Calculated properties

NaLiTaNbO6 (space group R3), -0.5% uniaxial strain along [1-100]; RPBE; hole mass (harmonic mean over directions): 2.901 m_e
dyscrasite (Ag₃Sb) (space group #25), +4.5% shear strain between [001] and [010]; r²SCAN; density of states within about 0.2 eV of the Fermi level: 0.278 states/eV per atom; mean Fermi velocity: 9.552 10⁵ m/s; energy relative to the unstrained cell: 3.592 meV/atom; shear stress: 1.249 GPa
high cristobalite (O₂Si), -1.2% uniaxial strain along [111]; PET-OMAD-S+D3(BJ) (machine-learned potential) (remark: without LO-TO splitting); highest zone-center phonon frequency: 1201 cm-1; vs experiment: unstrained O2Si (P42/mnm): highest zone-centre phonon 966.2 cm⁻¹ (Raman)
Cl₈ScTa (space group #3), +2% biaxial strain in the (001) plane; optB88-vdW; calculated band gap: 2.0 eV
BiGe₂InTe₅ (space group #164); DFT-LDA; volume: 29 Å³/atom
SnGeO4 (space group Cmmm), +1.5% biaxial strain in the (010) plane; GGA-PBE (remark: doubtful: the gap is so narrow that the bands may be inverted); mean electron effective mass: 0.14 m_e
Mo₂TaTi (space group #47); GGA-PBE; density of states within about 0.2 eV of the Fermi level: 1.164 states/eV per atom; mean Fermi velocity: 4.631 10⁵ m/s
ordered Sn₀.₅Ge₀.₅Te (space group #8); r²SCAN; energy relative to the C2/m order: -23.57 meV/atom